rock-salt VN / LDA / cell volume per atom 8.3 Å³ per atom; vs experiment: volume = 8.79 Å³/atom (diffraction)
cubic TaC / MACE-MPA-0 (machine-learned potential) / Hill-averaged shear modulus G$_H$ 213.8 GPa / VRH-averaged elastic modulus E 541.2 GPa / C11 746.0 GPa / C12 204.4 GPa / C44 182.5 GPa / Hill-averaged Poisson ratio 0.266; vs experiment: shear modulus = 220 GPa (B1, 300 K), Young's modulus = 579 GPa, C11 = 550 GPa (B1, single crystal, neutron data), C12 = 150 GPa (B1, single crystal, neutron data), C44 = 190 GPa (B1, single crystal, neutron data), Poisson's ratio = 0.24 (experiment of Brown et al. 1966)
tetragonal TiAgAl$_2$ (P4/mmm), pressurized to 1.5 GPa / revPBE / DOS within ~0.2 eV of E$_F$ 0.490 states/eV per atom / mean Fermi velocity ⟨v$_F$⟩ 4.523 10⁵ m/s
monoclinic ScGaAl$_2$N$_4$ (Pm), under +3.6% shear between [001] and [010] / PW91 (remark: doubtful) / directionally averaged hole effective mass (harmonic mean) 1.984 m₀
hexagonal Co$_5$Cu (P$\bar{6}$2m), uniaxial strain ε = +1.2% along [1$\bar{1}$00] / MEAM (force field) / total energy per atom referenced to zero strain 1.095 meV per atom / applied uniaxial stress (σ > 0 for tension) 2.569 GPa
HfSnS2Se2 (P3m1), -1.5% biaxial strain in the (0001) plane / r²SCAN+rVV10 / calculated direct gap E$_g$,dir 1.548 eV
Cd4Hg2S5Te (P3m1) / Stillinger-Weber (force field) / cell volume per atom 26.2 Å³ per atom
Mo2SeS3 (P3m1), -0.8% biaxial strain in the (0001) plane / LDA (remark: doubtful: it includes the strain energy of another functional's geometry) / total energy per atom referenced to zero strain -3.822 meV per atom
rhombohedral Ga$_2$S$_3$ (R$\bar{3}$c), +3.6% biaxial (0001) strain at constant perpendicular cell length / mBJ / calculated direct gap E$_g$,dir 1.206 eV; vs experiment: unstrained Ga2S3 (monoclinic, Cc): band gap = 3.05 eV (single crystal, 300 K, thermoreflectance)
monoclinic Y$_2$GeSiO$_7$ (Cm), biaxially strained by -1.5% in the (010) plane / HSE06@PBE / calculated direct gap E$_g$,dir 6.214 eV
cubic perovskite BaCrO$_3$ (Pm$\bar{3}$m) / PET-OMat-S (machine-learned potential) (remark: not the ground state) / aggregate compressional wave velocity V$_P$ 5.996 km s⁻¹ / shear sound speed (polycrystalline) 3.198 km s⁻¹ / Θ$_D$ (elastic) 456.7 K
rhombohedral PbRuP$_2$ (R3m) / GGA-PBEsol / cell parameter a 3.851 Å / c-axis length 20.54 Å / theoretical density 6.991 g cm⁻³ / nearest-neighbor distance averaged over all atoms 2.340 Å / minimum first-shell coordination distance d$_{min}$ of P 2.224 Å / maximum first-shell bond length around phosphorus 2.269 Å
Li2PdI6 (I4/mmm) / GGA-PBE / frequency of the lowest Γ-point optical mode (negative values denote imaginary frequencies) -189.3 cm^-1
WMoS2Te2 (P-6m2) / rVV10 (remark: doubtful) / Hill-averaged shear modulus G$_H$ 32.53 GPa / VRH-averaged elastic modulus E 80.13 GPa / C11 165.2 GPa / C12 40.57 GPa / C13 13.48 GPa / C33 54.78 GPa
hexagonal close-packed Mg / r²SCAN / cell volume per atom 22.4 Å³ per atom; vs experiment: volume = 23.79 Å³/atom (diffraction)
tetragonal ScTaO$_4$ (P$\bar{4}$m2) / GGA-PBE (remark: doubtful: it includes the strain energy of another functional's geometry) / enthalpy of formation -3.09 eV atom⁻¹